First-principles data

| Formula | Space group | System | Method | Volume [Å³ per atom] | experiment |
|---|---|---|---|---|---|
| BaAu | R-3m | - | DFT-HSE06 | 41.9 | BaAu (Pnma): volume = 32.83 Å³/atom (diffraction) |
| monoclinic CsRb₃Br₈ | Cm | - | DFT-HSE06 | 44.3 | - |
| orthorhombic TaTiVCu | Ama2 | - | optB88-vdW | 15.0 | - |
| Pd3Ga2 | I4/mmm | - | DFT-HSE06 | 14.6 | - |
| MgAg2TiSe4 | I-4 | - | DFT (LDA) | 24.4 | - |
| hexagonal SrPdAs | P6₃/mmc | - | r2SCAN+SOC | 23.7 | - |
| hexagonal NbAu₂ | P6/mmm | - | DFT-PBEsol | 16.8 | volume = 16.69 Å³/atom (diffraction) |
| tetragonal Ca₃Ga₂O₆ | I4/mmm | at 6 GPa | DFT-PBEsol | 11.7 | - |
| tetragonal GaAs | P4₂/mnm | +3.6% biaxial strain in the (001) plane | PET-OMat-S (machine-learned potential) | 26.6 | unstrained GaAs (F-43m): volume = 22.59 Å³/atom (diffraction) |
| trigonal KSnAs | P3m1 | - | vdW-DF | 34.6 | KSnAs (P63mc): volume = 31.13 Å³/atom (diffraction) |
| orthorhombic PtNiGeSi | Pmm2 | at 7.5 GPa | SevenNet-0 (machine-learned potential) | 13.5 | - |
| tetragonal CaHfNi₂ | P4/mmm | - | DFT-PBEsol | 17.5 | - |
| monoclinic NbSe₃S₈ | C2 | - | HSE06+D3(BJ) | 20.9 | - |
| orthorhombic Cr₄N | Cmmm | at 2.5 GPa | DFT-PBEsol | 10.1 | - |
| orthorhombic Pb₃O₄ | Pbam | +4.5% uniaxial strain along [010] | r2SCAN+rVV10 | 16.9 | unstrained Pb3O4 (P42/mbc): volume = 18.20 Å³/atom (293 K, diffraction) |
| monoclinic Ba₂PdPtH₈ | C2/m | - | r2SCAN+SOC | 14.3 | - |
| tetragonal YRu₂Sb₂ | I4/mmm | - | DFT-r2SCAN | 21.0 | - |
| Ta2AlC MAX phase | P63/mmc | - | DFT-r2SCAN | 14.3 | - |
| monoclinic Hg₃STe₂ | Cc | - | DFT (LDA) | 30.5 | - |
| Be2Sn2BiSb3 | C2 | - | DFT-PBEsol | 28.2 | - |
| orthorhombic Ti₂VSi₃ | Amm2 | - | PET-OMat-S (machine-learned potential) | 14.1 | - |
| monoclinic AgZnGaSe₃ | Cm | - | DFT-r2SCAN | 24.2 | - |
| tetragonal MoCuAl₄ | I4/mmm | - | WC | 17.6 | - |
| SbAs3S2Se4 | Cm | - | PET-OMat-S+D3(BJ) (machine-learned potential) | 22.8 | - |